Computed values

- smithsonite (ZnCO₃) (space group R3̄c): r²SCAN ΔEf -1.57 eV per atom; vs observed: formation enthalpy -195.5 kcal/mol (298 K)
- Ti13Re3Pt16N6 (space group Pm-3m), (210) surface: r²SCAN γ_surf 2.42 J m⁻²
- Ga1 Mg1 Ni1 (space group P4/nmm): r²SCAN theoretical density 5.36 g/cm^3, ΔE vs. competing phases 106 meV per atom, E_coh 3.34 eV per atom, N(EF) 0.51 per eV per atom
- Hg2 In1 Na1 S4 (space group I4̄2m), (001) surface: r2SCAN+rVV10 IP 6.33 eV
- Ta2FeCo5B2 (space group P4/mbm): r²SCAN maximum local moment m_max 3.09 μ_B, magnetization 0.94 T, abs(P(EF)) 76 %, lowest energy among non-FM spin configurations, referenced to FM 48 meV per magnetic atom
- In5 Ir1 Sm3 (space group P6̄2m): PBEsol ΔEf -0.60 eV per atom
- CaPd2Ga2 (space group I4/mmm): derived from r2SCAN, and from the RPA on the lowest face (on RPBE's orbitals, with r2SCAN's relaxation) shear modulus–atomic spacing product normalised to the RPA surface energy γ_RPA 6.1
- PtZn3 (space group Cm), (201) surface: r²SCAN γ_surf 1.27 J m⁻²
- Ni1 Pt3 Si4 (space group Pm): r²SCAN ΔEf -0.64 eV per atom
- Pt3 Sb4 Zr3 (space group I4̄3d): r²SCAN theoretical density 10.60 g/cm^3, ΔE vs. competing phases 64 meV per atom, E_coh 5.34 eV per atom
- MnC₂H₃PO₆·2H₂O (space group P2₁/c), (021) surface: r2SCAN+U+rVV10 γ_surf 0.48 J m⁻²
- B4 Ge1 O7 (space group Pmn2₁), (110) surface: r²SCAN γ_surf 0.62 J m⁻²
- KNbSi3O9 (space group P-6c2): G0W0@r2SCAN (with r2SCAN's spin-orbit coupling added) theoretical smallest direct gap from G0W0 with spin-orbit coupling 6.38 eV, theoretical energy of the minimum direct gap above Eg in G₀W₀ with SO coupling 0.00 eV
- Al1 Ir2 Mg1 (space group P4/mmm), (102) surface: r²SCAN work function Φ 4.69 eV
- KHgF3 (space group Pnma): r²SCAN average volume per atom 17.2 Å^3/atom; vs observed: KHgF3 (Cmmm): volume 17.15 Å³/atom (diffraction)
- As2 Ge1 Hf2 Si1 (space group P4̄m2), (001) surface: r²SCAN γ_surf 0.83 J m⁻²
- double perovskite Lu₂CoMnO₆: HSE06 average volume per atom 10.6 Å^3/atom
- Au5 Cu2 Ni1 (space group P4/mmm): r²SCAN shear elastic modulus 35 GPa, Young's modulus 98 GPa
- Al2 Ge1 N4 Zn1 (space group P4̄2m): r²SCAN theoretical density 4.76 g/cm^3, ΔE vs. competing phases 37 meV per atom, E_coh 4.91 eV per atom
- CoPdPt (space group P3m1): r²SCAN (remark: the magnetic order is undecided) maximum local moment m_max 2.23 μ_B, magnetization 0.00 T, abs(P(EF)) 0.00 %, lowest energy among non-FM spin configurations, referenced to FM -1 meV per magnetic atom
- Ag2 Al3 Au4 Ga3 O12 (space group C2/m): r²SCAN (remark: no self-trapped carrier was found) EST (hole) 0.00 eV
- Mg3Sb2 (space group P-3m1), (01-11) surface: r2SCAN+rVV10 IP 3.97 eV; vs observed: Mg3Sb2 (P-3m1): ionisation energy 3.8 eV (photoemission threshold)
- Mg5 O30 Pd1 Sn12 (space group Amm2): HSE06 ΔEf -1.81 eV per atom
- Br1 P1 S1 Se1 Zn4 (space group I4̄): HSE06 theoretical Eg (direct) 2.63 eV, theoretical density 4.44 g/cm^3